Al4PAs2Sb (I-42m); r2SCAN meta-GGA; lowest Γ-point phonon frequency excluding acoustic modes (imaginary reported as negative) 97.55 cm⁻¹; direction-averaged lattice contribution to the thermal conductivity at 300 K 42.15 W/m·K; basal-plane (⊥ c) lattice thermal conductivity at T = 300 K 43.02 W/m·K; c-axis κ_lat at 300 K 40.42 W/m·K; average κL at 300 K (isotopically pure) 42.79 W/m·K
Ta₃Ti₂ (I4/mmm, No. 139); HSE06 hybrid DFT; theoretical band gap 0.0 eV
Ga5N2As3 (R3m), at 9 GPa; MACE-MPA-0 (machine-learned potential); lowest Γ-point phonon frequency excluding acoustic modes (imaginary reported as negative) 35.24 cm⁻¹
orthorhombic Ga₂Se₃; AM05; mean atomic volume 26 Å³/atom; vs measured: Ga2Se3 (Cc): volume = 24.56 Å³/atom (diffraction)